In the lab, unstrained LiMnPO4 (Pnma) shows a volume of 10.81 Å³/atom (diffraction). PET-OMat-S (machine-learned potential) gives LiMnPO<sub>4</sub> (Pnma) (uniaxial [001] strain of -3%) (remark: not the ground state) a V/N of 11.0 Å3/atom.